As measured, SnHgK2Se4 (I-42m) has a volume of 28.27 Å³/atom (diffraction). We ran PBEsol on SnHgK2Se4 (I-42m) and found that its volume is 27.9 A^3/atom.
We ran HSE06 on Al3PAsSb (Cm) and found that its calculated Eg (direct) is 1.498 eV.
When magnesium selenide (MgSe) (R3m) (-0.8% uniaxial deformation along [1-100]) is calculated with PBEsol, the volume is 26.1 A^3/atom.
When Mg2B (P-3m1) is calculated with r2SCAN, the heat of formation is -0.07 eV per atom.
We ran HSEsol on ordered Hf0.5Ti0.5O2 (P2/c) and found that its calculated Eg (direct) is 4.420 eV.
When AlSBr (C2/m) is calculated with rVV10, the calculated electronic band gap is 3.04 eV.
When L12 Pt3Ti (Pm-3m) (under 8 GPa) is calculated with MS-PBEl, the calculated electronic band gap is 0.00 eV.
When Fe2GaB2 (Cmmm) is calculated with PBEsol, the net magnetization is 0.49 μB per atom.
When NbTa2HfC4 (Pmmm) is calculated with PET-OMAD-S (machine-learned potential), the heat of formation is -0.78 eV per atom.
When MnCo2Sn (Fm-3m) (+3% biaxial strain in the (001) plane, other dimensions held) is calculated with HSE06, the calculated electronic band gap is 0.00 eV.
When HfPtS4 (P-3m1) (+2% biaxial strain in the (0001) plane, other dimensions held) is calculated with optB88-vdW, the total energy per atom referenced to zero strain is 10.32 meV/atom and the avg. in-plane stress (+ = tension) is 3.809 GPa.
When InSnNi2 (P4/mmm) is calculated with PBEsol, the heat of formation is -0.10 eV per atom.